rMS-RPBEl gives GaBN2 [P3m1] an electron band mass of 0.34 mₑ. rVV10 predicts that C8H24Cl2CuN4O8 [P-1] has an average volume per atom of 8.6 Å^3/atom. Experimentally, it has a volume of 9.29 Å³/atom (297 K, diffraction). rev-vdW-DF2 predicts that CaS2C2O6F6 [R-3] (+2.4% biaxial strain in the (0001) plane) (remark: doubtful: the pseudopotential, basis or grid may have caused an error) has an average volume per atom of 15.3 Å^3/atom. PBE0-1/3 predicts that C12H14MnN4O14 [P-1] (at 0.5 GPa) has a calculated VBM–CBM gap of 2.12 eV. LDA predicts that Pb2H2Cl4 [P21/c] has an electron band mass of 1.04 mₑ. rev-vdW-DF2 predicts that Al3Ga2B3As8 [P-6m2] has an average volume per atom of 21.5 Å^3/atom. BEEF-vdW predicts that BiAu5 [P2/m] has an average volume per atom of 20.7 Å^3/atom. OFR2 gives VMgO3 [Cmcm] (-2% biaxial strain in the (010) plane) a largest on-site spin moment of 0.987 μ_B and a median optical transition energy of 6.920 eV. r2SCAN gives SnSr2Sb2 [Immm] (on the lattice of Sr2SnBi2) an average nearest-neighbor distance of 3.319 angstrom and an average of the 9 shortest interatomic distances from the Sb site of 3.430 angstrom. PBEsol gives RhNiAl3 [P3m1] (remark: without LO-TO splitting) a highest phonon wavenumber at q = 0 (without LO–TO splitting) of 376 cm^-1. PET-OMat-S (machine-learned potential) predicts that Al4CoSc2Ge2 [I4/mmm] (-2.4% biaxial strain in the (100) plane) has an E_strained − E_unstrained of 13.61 meV per atom and a half-trace of the in-plane stress tensor (compression negative) of -5.547 GPa. PBEsol gives Ga6InP4Sb3 [Cm] (+1.5% uniaxial strain along [010]) an E_strained − E_unstrained of 1.527 meV per atom and a uniaxial tensile stress (negative in compression) of 1.419 GPa.